Simulation summary

With PBEsol, we obtain for Ge1 Hf1 O3 [P21/m] a minimum optical phonon frequency ω_min at the Γ point (imaginary modes negative) of 73.26 cm^-1, an ε∞ (isotropic average) of 5.368, an average lattice thermal conductivity at 300 K of 4.440 W/(m K), a direction-averaged lattice contribution to the thermal conductivity at 300 K with every element isotopically pure of 4.452 W/(m K) and a long-wavelength refractive index n∞ averaged over polarisation directions of 2.317.

Calculations on Ba3 Hf1 O9 Zr2 [P-3m1] with r2SCAN yield a total (electronic + ionic) dielectric constant of 47.2.

With EAM (force field), we obtain for Ag5 Pt1 [P2/m] a maximum zone-centre vibrational frequency of the computational cell of 195.1 cm^-1.

Calculations on Mg2Zn3S2Te3 [R3m] with PBEsol yield a direction-averaged hole mass mh (harmonic mean) of 0.269 m_0, a Voigt–Reuss–Hill shear modulus of 19.50 GPa, a VRH-averaged elastic modulus E of 51.81 GPa, an elastic stiffness coefficient c11 of 81.69 GPa and an elastic stiffness coefficient c12 of 35.89 GPa.

Calculations on Mg4 Se5 Zn1 [R3m] (at a pressure of 6 GPa) with r2SCAN yield a minimum optical phonon frequency ω_min at the Γ point (imaginary modes negative) of 28.41 cm^-1, an ε∞ (isotropic average) of 4.653, a long-wavelength refractive index n∞ averaged over polarisation directions of 2.157 and a birefringence Δn (ne − no) of -0.028.

Calculations on Au3 Ca1 Si1 [I4mm] with PBEsol (remark: without LO-TO splitting) yield a top zone-centre optical mode of 376 cm^-1.

Calculations on C1 O3 Sr1 [Imm2] (fixed BaCO3 cell) with DSH yield a theoretical Eg^dir of 8.528 eV.

Calculations on 1T-HfSe2 (at a pressure of 1.5 GPa) with r2SCAN+D3(BJ) yield a minimum optical phonon frequency ω_min at the Γ point (imaginary modes negative) of 109.7 cm^-1.

Calculations on B4 Hf1 Ti1 [P6/mmm] with TM yield a formation energy from the elements of -1.13 eV atom⁻¹.

Calculations on Bi1 O12 Y6 [R-3] (uniaxial strain ∥ [0001]: -2.4%, transverse dimensions constant) with r2SCAN (remark: without LO-TO splitting) yield a top zone-centre optical mode of 659 cm^-1.

Calculations on Lu2 O7 Si2 [P21/c] with r2SCAN yield a theoretical density of 6.304 g/cm^3, a ⟨dNN⟩ of 1.731 angstrom, a lattice parameter a of 4.703 angstrom, a b lattice parameter of 10.63 angstrom, a lattice constant c of 5.492 angstrom and a conventional unit-cell parameter β of 96.25 deg. Experiment gives Lu2 O7 Si2 (thortveitite type, monoclinic, C2/m) a density of 6.23 g/cm³.

With r2SCAN+D3(BJ), we obtain for Ac1 Hg1 I1 O6 [P312] a minimum optical phonon frequency ω_min at the Γ point (imaginary modes negative) of -38.96 cm^-1, an ε∞ (isotropic average) of 3.835, a long-wavelength refractive index n∞ averaged over polarisation directions of 1.958 and a birefringence Δn (ne − no) of -0.145.

With AM05, we obtain for LiNCO [R-3] a mean atomic volume of 14.0 Å3/atom.

Calculations on Br1 Cl3 F4 K1 Rb3 [Amm2] with PBEsol yield a polycrystalline shear wave velocity of 1.629 km s⁻¹ and a Debye temperature from elastic constants of 187.8 K.

Calculations on Al5 As2 P3 [R3m] ((0001)-plane biaxial strain: +0.75%) with PET-MAD-S 1.6+D3(BJ) (machine-learned potential) yield a strain energy per atom of 1.283 meV/atom and an average in-plane stress (tensile positive) of 1.277 GPa.

Calculations on GdAgO [P4/nmm] with SOGGA yield a formation energy from the elements of -1.98 eV atom⁻¹.

Calculations on Al6 Nb1 Ti1 [C2/m] with r2SCAN yield a lattice parameter a of 9.407 angstrom, a b lattice parameter of 3.824 angstrom, a lattice constant c of 7.655 angstrom, a theoretical density of 3.998 g/cm^3, a ⟨dNN⟩ of 2.701 angstrom and a conventional unit-cell parameter β of 114.1 deg.

With r2SCAN, we obtain for CsKTe [F-43m] (remark: without LO-TO splitting) a top zone-centre optical mode of 84 cm^-1.

With HSE06, we obtain for Cr1 Cu1 Ga2 Rh4 [P4/mmm] (at a pressure of 10 GPa) a magnetization M of 0.00 μB/atom.

With PET-OMat-S (machine-learned potential), we obtain for wurtzite BeTe [P63mc] (at a pressure of 1 GPa) (remark: without LO-TO splitting) a top zone-centre optical mode of 512 cm^-1. Measurements on BeTe (F-43m) find a highest zone-centre phonon of 461 cm⁻¹ (film, Raman scattering).

With PBEsol, we obtain for Ge1 Ni2 Si1 Ti2 [P4mm] a minimum optical phonon frequency ω_min at the Γ point (imaginary modes negative) of 143.4 cm^-1.

Calculations on As2 Be1 Cs1 K2 Rb1 [R3m] with PBEsol yield a theoretical Eg^dir of 0.888 eV.

With PBEsol, we obtain for C1 Gd2 N2 O2 [P-3m1] a mean atomic volume of 14.2 Å3/atom.

With r2SCAN, we obtain for SnGe4C7 [P3m1] a mean atomic volume of 11.7 Å3/atom.

With mBEEF, we obtain for Sc2 Ti1 Zn1 [P4/mmm] a mean atomic volume of 19.8 Å3/atom.

With PBEsol, we obtain for La4 P3 Se1 [I4/mmm] a bulk modulus B0 of 80 GPa.

Calculations on Cr1 Mn1 Nb2 [Fm-3m] (fixed Nb2CrRu cell) with r2SCAN+rVV10 yield a magnetization M of 0.19 μB/atom.

Calculations on B1 Ga1 Li2 S4 [I-4] with HSE12s+SOC yield a theoretical bandgap energy of 4.03 eV.

Calculations on Ca1 Ru1 Y2 [P4/mmm] with PBEsol yield an electrical resistivity at 300 K of 17.1 μΩ·cm.

With TASK, we obtain for Ge1 Li2 S4 Zn1 [I-42m] an average electron effective mass of 0.52 m_0.

With LDA, we obtain for Cl4 In2 Se1 [I4/mmm] a mean atomic volume of 27.3 Å3/atom.

Calculations on Bi1 Ni1 Pd1 [P-62m] with HSE06 yield a Voigt–Reuss–Hill shear modulus of 26.61 GPa, a VRH-averaged elastic modulus E of 74.06 GPa, an elastic stiffness coefficient c11 of 155.5 GPa, an elastic stiffness coefficient c12 of 99.61 GPa, an elastic stiffness coefficient c13 of 94.92 GPa and an elastic stiffness coefficient c33 of 137.9 GPa.